Simulation summary

tetragonal BeCd2Hg2Se5 (I-4m2) was studied in r2SCAN, where its calculated electronic band gap equals 0.40 eV.
NbB4 (Immm) (on the lattice of CrB4) was studied in r2SCAN (remark: without LO-TO splitting), where its highest Γ-point phonon frequency equals 1124 cm^-1.
hexagonal Ta4InGeN2 (P-6m2) was studied in PET-OMat-S (machine-learned potential), where its cell volume per atom equals 15.0 Å³/atom.
ZnInAlSe3Te (P1) was studied in r2SCAN, where its electron effective mass m* equals 0.18 m_e.
Within RS-DDH+SOC, Zr3N2O3 (Cmcm) is found to have a calculated electronic band gap of 4.35 eV.
chalcostibite CuSbS2 (Pnma) (ε_[010] = -1.6%, uniaxial) was studied in PBEsol (remark: without LO-TO splitting), where its highest Γ-point phonon frequency equals 348 cm^-1. Experimentally, CuSbS2 (orthorhombic chalcostibite, Pnma) has a highest zone-centre phonon of 332 cm⁻¹ (film, Raman spectroscopy).
Zr3Nb2MoN6 (P3m1) was studied in HSE06, where its calculated electronic band gap equals 0.00 eV.
monoclinic Pb2Cd2SSe3 (Pm) was studied in MACE-MPA-0 (machine-learned potential), where its cell volume per atom equals 26.0 Å³/atom.